| crystal | space group | case | theory | remark | result | experimental value |
|---|---|---|---|---|---|---|
| Co6 Fe1 | R-3, No. 148 | - | r2SCAN+rVV10 | - | net magnetization 1.93 μB per atom | - |
| Ca1 Cu2 O3 | Pmmn, No. 59 | - | Boltzmann equation in r2SCAN+U | without scattering by spins | lattice thermal conductivity anisotropy κ_max/κ_min at 300 K (r2SCAN+U, BTE) 2.78; smallest principal value of the lattice thermal conductivity tensor at 300 K from the Boltzmann transport equation with r²SCAN+U 3.88 W/m·K; r2SCAN+U direction-averaged lattice thermal conductivity κL at 300 K 8.03 W/m·K | - |
| lithium aluminum selenide (LiAlSe2) | Pna21, No. 33 | - | Boltzmann equation in r2SCAN | - | r2SCAN BTE coherent share of κ_lat at 300 K 1.00 %; ratio of maximum to minimum directional lattice thermal conductivity at 300 K from the Boltzmann transport equation with the r2SCAN functional 1.15; 300 K lattice thermal conductivity (LTC) in the lowest-κ direction from r2SCAN Boltzmann transport calculations 8.56 W/m·K; mean relative spectral width of the phonon modes at 300 K from Boltzmann transport theory at the r²SCAN level 1.20 %; r²SCAN-calculated mean κph at 300 K 9.15 W/m·K | - |
| potassium sulphide (K2S) | Fm-3m, No. 225 | - | r2SCAN meta-GGA | - | density 1.81 g/cc; cohesive energy Ec 2.81 eV atom⁻¹ | density 1.74 g/cm³, cohesive energy 199.9 kcal/mol (experimental atomization energy per formula unit) |
| In1 Sc1 Te3 | Cmc21, No. 36 | carriers: electrons, per-atom: 0.05 | r2SCAN meta-GGA | - | Tc at 0.05 e/atom electron doping (r2SCAN) 0.0 K; anisotropic Tc at a doping of 0.05 electrons per atom (r2SCAN) 0.0 K; electron-phonon coupling strength calculated with r2SCAN for 0.05 added electrons per atom 0.23; ω_log (r2SCAN, electron doping of 0.05 e/atom) 9.9 meV | - |
| Al1 P3 Si1 | Pnma, No. 62 | - | r2SCAN, at 300 K with vibrations | - | phonon-corrected volume V at 300 K from the r2SCAN meta-GGA 17.95 Å3/atom | volume 17.61 Å³/atom (diffraction) |
| B4 Ta1 Y1 | P6/mmm, No. 191 | treated as non-magnetic | r2SCAN meta-GGA | - | ΔEf -0.79 eV atom⁻¹ | - |
| iron diboride (FeB2) | Pnma, No. 62 | - | r2SCAN's bands fitted to HSE06's (with spin-orbit coupling) | - | band gap used in the calculation (HSE06 with spin-orbit coupling) 1.17 eV | - |